{"compound": "L11 PtAg", "method": "LDA", "electronic density of states near the Fermi level (within about 0.2 eV) [states/eV per atom]": 0.417, "avg. Fermi velocity vF [10⁵ m/s]": 8.207}
{"compound": "beta-SrCN2", "space_group": "R-3m", "method": "r2SCAN", "mean atomic volume [Å3/atom]": 17.2, "experiment": "volume = 17.12 Å³/atom (293 K, diffraction)"}
{"compound": "B2 cesium bromide", "method": "PBEsol", "remark": "doubtful", "hole effective mass (harmonic mean over directions) [m_0]": 1.018}
{"compound": "CaCdC2O6", "space_group": "R-3", "method": "PBEsol", "mean atomic volume [Å3/atom]": 11.8}
{"compound": "chalcopyrite silver indium telluride", "method": "PBEsol", "ρ [g/cm^3]": 6.013, "⟨dNN⟩ [Å]": 2.761, "unit cell dimension a [Å]": 6.430, "lattice constant c [Å]": 12.77, "mean bond length at the Ag site for 4-fold coordination [Å]": 2.745, "experiment": "density = 6.12 g/cm³ (chalcopyrite, X-ray), a = 6.42, c = 12.59 Å (chalcopyrite, 298 K)"}
{"compound": "wurtzite zinc sulphide", "space_group": "P63mc", "system": "(0001)-plane biaxial strain: +1.5%, cell clamped out of plane", "method": "Stillinger-Weber (force field)", "elastic strain energy [meV atom⁻¹]": 4.316, "direction-averaged in-plane stress σip (positive for tension) [GPa]": 2.249}
{"compound": "Al", "space_group": "Fm-3m", "system": "at 10 GPa", "method": "PBE", "calculated VBM–CBM gap [eV]": 0.00, "experiment": "Al (Fm-3m) at ambient pressure: band gap = 0 eV (a metal, no gap)"}
{"compound": "zinc blende indium phosphide", "space_group": "F-43m", "system": "at a pressure of 1 GPa", "method": "PBEsol on HSE06 bands with spin–orbit coupling", "isotropic average of the electron mobility at room temperature [cm2/V·s]": 3528, "directionally averaged hole mobility at room temperature [cm2/V·s]": 177.6, "experiment": "InP (cubic, F-43m) at ambient pressure: hole mobility = 150 cm²/(V s) (300 K); InP (sphalerite, F-43m) at ambient pressure: electron mobility = 4600 cm²/(V s) (298 K)"}
{"compound": "HfWC", "space_group": "P3m1", "method": "PBEsol", "lowest optical-branch frequency at the BZ center (negative for an imaginary mode) [cm-1]": 118.2}
{"compound": "zinc-blende SiGe", "space_group": "F-43m", "system": "-1% biaxial strain in the (001) plane", "method": "GFN1-xTB (tight binding)", "elastic strain energy [meV atom⁻¹]": 1.708, "direction-averaged in-plane stress σip (positive for tension) [GPa]": -1.194}
{"compound": "zinc blende gallium arsenide", "space_group": "F-43m", "system": "under biaxial strain of -4.5% in the (001) plane", "method": "PET-OMAD-S+D3(BJ) (machine-learned potential)", "elastic strain energy [meV atom⁻¹]": 31.88, "direction-averaged in-plane stress σip (positive for tension) [GPa]": -5.455}
{"compound": "rock-salt CaSe", "space_group": "Fm-3m", "system": "+0.75% uniaxial strain along [001]", "method": "PBEsol", "polycrystalline Poisson's ratio ν (Hill average)": 0.225, "longitudinal sound speed in the polycrystalline material [km s⁻¹]": 4.991, "vt (polycrystal) [km s⁻¹]": 2.973, "Debye temperature from elastic constants [K]": 333.4}
{"compound": "InAlN2", "space_group": "R3m", "system": "cell parameters taken from GaAlN2", "method": "rSCAN", "calculated minimum vertical band gap [eV]": 1.201, "experiment": "Al0.5In0.5N (alloy, wurtzite, P63mc): optical gap = 2.56 eV (film, sputtered on sapphire, degenerate n-type 10^20-10^21 cm-3, Burstein-Moss shifted)"}
{"compound": "WC-type niobium nitride", "space_group": "P-6m2", "system": "under biaxial strain of -1% in the (11-20) plane", "method": "revPBE", "calculated VBM–CBM gap [eV]": 0.00, "experiment": "unstrained NbN (Fm-3m): band gap = 0 eV (a metal, no gap)"}
{"compound": "niggliite (PtSn)", "system": "at a pressure of 6 GPa", "method": "LAK", "mean atomic volume [Å3/atom]": 20.2, "experiment": "PtSn (P63/mmc) at ambient pressure: volume = 19.91 Å³/atom (diffraction)"}
{"compound": "half-Heusler niobium iron antimonide", "method": "PBEsol", "mean atomic volume [Å3/atom]": 17.0}
{"compound": "zinc blende silicon carbide", "system": "-2.4% axial strain along [110] at fixed cross-section", "method": "Tersoff (force field)", "elastic strain energy [meV atom⁻¹]": 9.625, "uniaxial stress (tension positive) [GPa]": -12.56}
{"compound": "rock salt strontium sulfide", "system": "at a pressure of 3 GPa", "method": "HSE06@PBE", "calculated VBM–CBM gap [eV]": 3.37, "experiment": "SrS (Fm-3m) at ambient pressure: band gap = 4.1 eV"}
{"compound": "AlBP2", "space_group": "P3m1", "system": "+3% uniaxial strain along [1-100]", "method": "PET-OMat-S (machine-learned potential)", "mean atomic volume [Å3/atom]": 16.5}
{"compound": "GaAl2PSb2", "space_group": "Cm", "method": "PBEsol", "ρ [g/cm^3]": 4.271, "⟨dNN⟩ [Å]": 2.467, "unit cell dimension a [Å]": 13.86, "b-axis lattice constant [Å]": 4.180, "lattice constant c [Å]": 5.906, "β (conventional cell) [deg]": 115.2}
{"compound": "PtAu", "space_group": "P4/mmm", "method": "r2SCAN", "electronic density of states near the Fermi level (within about 0.2 eV) [states/eV per atom]": 0.681, "avg. Fermi velocity vF [10⁵ m/s]": 5.769, "GH [GPa]": 32.90, "Hill-averaged Young's modulus [GPa]": 93.72, "second-order elastic constant C11 [GPa]": 294.5, "second-order elastic constant C12 [GPa]": 158.7}
{"compound": "KI", "space_group": "Fm-3m", "system": "at 3 GPa", "method": "PBE", "remark": "doubtful: the k-mesh, or the interpolation on it, may be too coarse", "average linear CTE at room temperature [ppm/K]": 19.61, "thermodynamic Grüneisen parameter γth at room temperature": 1.340, "experiment": "KI (Fm-3m) at ambient pressure: linear thermal expansion coefficient = 42 10⁻⁶/K (single crystal), Grüneisen parameter = 1.63 (298 K, thermal expansion)"}
{"compound": "MoCoNiCu", "space_group": "I-4m2", "method": "r2SCAN", "in-plane ρλ product [10⁻¹⁶ Ω m²]": 6.917, "c-axis resistivity–mean free path product [10⁻¹⁶ Ω m²]": 34.97}
{"compound": "GaAl2As2Sb", "space_group": "I-4m2", "method": "PET-OMat-S (machine-learned potential)", "ΔEf [eV atom⁻¹]": -0.29}